With r2SCAN+U, we obtain for bixbyite-type Fe2O3 an incompressibility of 202 GPa. Experimentally, Fe2O3 (hematite, R-3c) has a bulk modulus of 207 GPa.
Calculations on ThTe2I2 (C2/m) with r2SCAN+rVV10 yield an incompressibility of 17 GPa.
With r²SCAN, we obtain for NbFeCoGa (F-43m) an incompressibility of 176 GPa.
With r2SCAN+rVV10, we obtain for AgCd2InS4 (Cmmm) an incompressibility of 83 GPa.
Calculations on Ag2CuVTe4 (P-42m) with r2SCAN+rVV10 yield an incompressibility of 26 GPa.
With r²SCAN, we obtain for CaVN2 (R-3m) an incompressibility of 200 GPa.
Calculations on YFe2B2 (I4/mmm) with GGA-PBEsol yield an incompressibility of 134 GPa.
With r²SCAN, we obtain for CaC2 (C2/m) an incompressibility of 75 GPa. As measured, CaC2 (CaC2-I, tetragonal, I4/mmm) has a bulk modulus of 62 GPa (powder, in situ high-pressure XRD).
Calculations on MnSbO(BO3) (Pnma) with r2SCAN+U yield an incompressibility of 63 GPa.
With r²SCAN, we obtain for TcMn2Fe (Pmmm) an incompressibility of 135 GPa.
Calculations on Cr3S4 (Cmcm) with r²SCAN yield an incompressibility of 94 GPa.
Calculations on Ni3CuCd4Zn4 (Amm2) with r2SCAN+rVV10 yield an incompressibility of 120 GPa.
Calculations on 1T-ZrS2 (P-3m1) with r2SCAN+rVV10 yield an incompressibility of 37 GPa. As measured, it has a bulk modulus of 32.7 GPa (powder, synchrotron XRD without pressure medium).
Calculations on Mn2NiSi3 (P2_12_12_1) with r²SCAN yield an incompressibility of 169 GPa.
With r2SCAN+rVV10, we obtain for YInSe2 (R-3m) an incompressibility of 43 GPa.
Calculations on Ca2SBr2 (R-3m) with r²SCAN yield an incompressibility of 16 GPa.
Calculations on Fe5O8 (P4_32_12) with r2SCAN+U yield an incompressibility of 147 GPa.
With r²SCAN, we obtain for NiPd6Hg5 (P4/nmm) an incompressibility of 137 GPa.
With r²SCAN, we obtain for Au (Fm-3m) an incompressibility of 154 GPa. Experimentally, Au (Fm-3m) has a bulk modulus of 167 GPa (fcc, 298 K).
Calculations on Cs2Cd3S6 (C2/c) with r2SCAN+rVV10 yield an incompressibility of 24 GPa.
With r²SCAN, we obtain for TiNbVIn (P4/mmm) an incompressibility of 125 GPa.
With r2SCAN+U, we obtain for Cu3PdO4 (Fmmm) an incompressibility of 168 GPa.
Calculations on YCoCdZn3 (R3m) with r²SCAN yield an incompressibility of 89 GPa.
With r²SCAN, we obtain for Sc10Mg2Co7B16 (P6/mmm) an incompressibility of 157 GPa.